MgCdZn4Te6 [Cm, No. 8]; MVS; calculated band gap: 2.87 eV
Rh6CoCuGa8 [I4/mmm, No. 139]; DFT-PBEsol; calculated band gap: 0.00 eV
Sc4BiSe3 [P2/c, No. 13]; HSEsol; calculated band gap: 0.00 eV
KRuS3 [R-3m, No. 166]; rVV10; calculated band gap: 0.00 eV
CaCuFeGe2 [I-4m2, No. 119], (001) biaxial strain, ε = +2.4%; DFT (LDA) (remark: not the ground state); calculated band gap: 0.00 eV
Ti5Mo4 [P-3m1], +2.4% biaxial strain in the (10-10) plane; DFT-HSE06; calculated band gap: 0.00 eV
AgCuIn2S4 [Fmm2, No. 42]; DFT-r2SCAN; calculated band gap: 0.33 eV
PbCd3S4 [Pm, No. 6], (001) biaxial strain, ε = +0.75%; LC-ωPBE; calculated band gap: 6.24 eV
cubic perovskite strontium metasilicate, ε_biax = -1.5% in the (001) plane, all other strains zero; DFT-HSE06; calculated band gap: 5.22 eV
TiCo2CuAlGa [Pmm2, No. 25], Pmm2 configuration, 50% heteroatomic pairs; revTPSS; calculated band gap: 0.00 eV
V2O5 [Pbam]; DFT (LDA); calculated band gap: 1.23 eV; vs experiment: V2O5 (Pmmn): band gap 2.17 eV (n-type, bulk oxide)
C6Cl2As2S4 [P2_1/c, No. 14]; HSE06+D3(BJ); calculated band gap: 0.00 eV
C20H8O2 [P2_1/c, No. 14]; RS-DDH; calculated band gap: 3.29 eV
Pb3Zn3Se4Te2 [P3m1, No. 156]; DFT-PBEsol; calculated band gap: 0.26 eV
Cu2CoAl3 [P4/mmm, No. 123]; LDA (VWN); calculated band gap: 0.00 eV
SiBi4Se7 [P-3m1, No. 164]; PBE0-1/3+SOC; calculated band gap: 0.92 eV
C2Cl16Si6 [P-1, No. 2], under 4.5 GPa; r2SCAN+rVV10; calculated band gap: 4.79 eV
K2SrPbI6 [Fm-3m, No. 225], lattice fixed to that of K2CaPbI6; DFT-r2SCAN; calculated band gap: 3.61 eV
CrGa [I-4m2, No. 119]; DFT-PBEsol; calculated band gap: 0.00 eV
antipolar orthorhombic hafnia, [001]–[010] shear strain: +4.5%; DFT-HSE06; calculated band gap: 5.99 eV; vs experiment: unstrained HfO2 (phase not stated): band gap 5.5 eV (bulk)
MgYAg2 [P6_3/mmc, No. 194]; DFT-HSE06; calculated band gap: 0.00 eV
CsCuGeF6 [P312, No. 149]; DFT-HSE06; calculated band gap: 3.16 eV
Au2Pb5 [R-3m, No. 166], under 0.5 GPa; DFT (LDA); calculated band gap: 0.00 eV
In3AlP2Sb2 [Amm2], +1% uniaxial strain along [100]; DFT-PBEsol; calculated band gap: 0.00 eV
Y4Ta3NbO16 [C2]; DFT-HSE06; calculated band gap: 5.29 eV
C14H24Si2 [C2/m, No. 12], under 1.5 GPa; r2SCAN+rVV10; calculated band gap: 4.66 eV
CaCu6As2 [P4/mmm, No. 123], [110]–[001] shear strain: +3.38%; DFT-PBEsol; calculated band gap: 0.00 eV
AgF2H [R-3m], at 4 GPa; DFT-PBEsol; calculated band gap: 1.37 eV
Ti4CrN4 [I4/m, No. 87]; HISS; calculated band gap: 0.00 eV
YTaN2O [Pmc2_1, No. 26]; revPBE0; calculated band gap: 4.39 eV; vs experiment: YTaN2O (alloy, Pnma): band gap 2.1 eV (diffuse reflectance)
Hf4CO [Pmmm, No. 47]; DFT-PBEsol; calculated band gap: 0.00 eV
C16H8Te3 [P2_12_12_1, No. 19]; PBE0-1/3; calculated band gap: 3.98 eV